| Formula | Symmetry | System | Theory | Remark | Result | measured |
|---|---|---|---|---|---|---|
| M-YTaO4 | C2/c | Zr substituting for Y, 1 in 4 | DFT (PBEsol) | doubtful: the moment doesn't fit the electron count, so bands are partly filled on this k-mesh | calculated max. energy gap near EF 3.510 eV; calculated energy of the lowest unoccupied state relative to the highest occupied state 0.000 eV | undoped YTaO4 (C2/c): band gap 5.0 eV (transmittance) |
| SnSb2Se2Te2 | #160 | sheet, 1 layer | rev-vdW-DF2 | - | ⟨dNN⟩ 2.941 Å; thickness t measured between outermost atomic centres 11.08 Å; lattice parameter along the a axis 4.190 Å | - |
| HfTi5N6 | #12 | - | DFT (PBEsol) | - | mean atomic volume 9.7 Å^3/atom | - |
| NaGeNO | #29 | - | MACE-MPA-0+D3(BJ) (machine-learned potential) | - | VRH shear modulus G 44.64 GPa; aggregate Young's modulus Y (VRH) 115.7 GPa | - |
| Ba2CaMoO6 | Fm-3m | (110) surface, 6.0 Å film | PET-MAD-S 1.6+D3(BJ) (machine-learned potential) | - | E_surf 1.22 J/m^2 | - |
| ordered Ga0.2Al0.8P0.8As0.2 | #8 | neutral missing Al atom (site 4 of 4), 30-atom cell | PBEsol+D3(BJ) | doubtful: the moment doesn't fit the electron count, so bands are partly filled on this k-mesh | cell spin magnetic moment 1.42 μB; maximum site-projected spin moment 0.176 μB | - |
| CsSbF6 (cesium hexafluoroantimonate) | #148 | (11-20) facet, 4.1 Å film | revPBE+D3 | - | ionization potential (IP) 8.73 eV | - |
| SnAsSe3 | #148 | sheet, 1 layer | rev-vdW-DF2 | - | heat of formation -0.07 eV atom⁻¹ | - |
| Si4Ge3Sn | P3m1 | neutral Ge-on-Si antisite (next to 1 Ge and 3 Sn), 32-atom cell | DFT (PBE) | - | density of states within about 0.4 eV of the Fermi energy 0.080 states/eV per atom | - |
| Y3In2Al2GaN8 | #8 | substitutional Ca on the Y site (site 3 of 3), 1 in 6 | DFT (PBEsol) | - | lattice parameter along the a axis 21.20 Å; unit-cell parameter b 3.197 Å; unit-cell edge length c 5.645 Å; average distance from the dopant site to its 6 nearest neighbors 2.368 Å; atomic volume change ΔΩ/Ω0 -0.259 % | - |
| O3-NaTiO2 | #166 | substitutional Hf on the Ti site, 14.3% Hf | DFT (PBEsol) | - | density of states within about 0.4 eV of the Fermi energy 0.427 states/eV per atom | - |
| ordered In0.25Ga0.75P | #160 | neutral H at an interstitial site, 32-atom cell, from the pure elements | PBE+D3 | doubtful: it includes the strain energy of another functional's geometry | E_form 1.71 eV | - |
| ordered YSc0.5Al0.5N2 | #160 | - | DFT (PBE) | without LO-TO splitting | highest phonon wavenumber at q = 0 (without LO–TO splitting) 624 1/cm | - |
| KI | Fm-3m | (001) surface, 7.2 Å film | DFT (PBE) | - | calculated band-gap energy 3.97 eV | bulk KI (Fm-3m): band gap 6.3 eV |
| YPbPS | #123 | - | rev-vdW-DF2 | - | density of states within about 0.2 eV of the Fermi energy 0.055 states/eV per atom | - |
| Ga2AlPSb2 | #156 | (11-20) facet, 4.2 Å film | DFT (PBE) | doubtful: it includes the strain energy of another functional's geometry | E_surf 0.39 J/m^2 | - |
| NaCl-type magnesium telluride | - | (110) facet, 16.7 Å film | DFT (PBEsol) | - | calculated smallest valence-to-conduction band gap at the same k-point 0.482 eV | bulk MgTe (F-43m): band gap 3.6 eV |
| SnGe4Si | #156 | - | DFT (PBE) | - | lattice parameter along the a axis 4.152 Å; unit-cell edge length c 20.27 Å | - |
| Zn4CdHgS6 | #6 | - | WC | doubtful: it includes the strain energy of another functional's geometry | heat of formation -0.67 eV atom⁻¹ | - |
| AsSbSeTe2 | #160 | sheet, 3 layers | PW91 | doubtful | ionization potential (IP) 4.63 eV | - |
| HgCd2S2Se | #156 | - | PBE+D4 | - | calculated smallest valence-to-conduction band gap at the same k-point 0.184 eV | - |
| Ta3Nb2Si2C3 | #44 | - | DFT (PBEsol) | doubtful: the cell and its end members may not have kept one structure | Ta3Nb2C5–Ta3Nb2Si5 mixing energy (Immm endmembers as reference) 295.1 meV/atom | - |
| GaP (gallium phosphide) | - | (110) facet, 9.6 Å film | PBE+SOC | - | E_vac − E_CBM 4.38 eV | electron affinity 3.74 eV ((110) face, photoemission ionisation energy less the band gap) |
| ordered AlSb0.25As0.75 | #215 | neutral missing Sb atom, 32-atom cell, from the pure elements | DFT (PBEsol) | doubtful: it includes the strain energy of another functional's geometry | E_form 3.66 eV | - |
| PtPdSi2 | #26 | - | MACE-MPA-0 (machine-learned potential) | - | mean atomic volume 15.0 Å^3/atom | - |
| wurtzite InN | P63mc | (11-20) surface, 9.0 Å film | LAK | - | E_vac − E_CBM 4.91 eV | InN (P63mc): electron affinity 5.7 eV |
| FePd (iron palladium) | #166 | (11-20) facet, 8.0 Å film | DFT (PBE) | - | density of states within about 0.2 eV of the Fermi energy 0.827 states/eV per atom; near-EF spin polarization -67.12 %; maximum site-projected spin moment 3.121 μB | - |
| alpha-boron | - | - | r2SCAN meta-GGA | - | lattice parameter along the a axis 4.900 Å; unit-cell edge length c 12.52 Å | a = 4.907, c = 12.559 Å (alpha-rhombohedral) |
| WMoS4 | P-6m2 | Sb substituting for Mo, 1 in 4 | DFT-LDA | doubtful: it includes the strain energy of another functional's geometry | substitution energy E_sub 5.80 eV | - |
| SiSeS | #24 | - | PBEsol+D3 | doubtful: it relaxed to a cell whose proportions differ from the given one's by over 8% | VRH shear modulus G 20.79 GPa; aggregate Young's modulus Y (VRH) 50.94 GPa; polycrystalline Poisson's ratio ν (Hill average) 0.225; polycrystalline longitudinal sound velocity 4.161 km s⁻¹; transverse sound velocity vt of the polycrystalline aggregate 2.478 km s⁻¹; Debye temperature derived from elastic moduli 288.2 K | - |
| Ta2CAl | R-3m | (11-20) surface, 4.6 Å film | DFT (PBEsol) | - | workfunction 3.83 eV | - |
| MgYTl | #189 | (10-10) facet, 6.5 Å film | DFT-LDA | - | density of states within about 0.2 eV of the Fermi energy 1.101 states/eV per atom | - |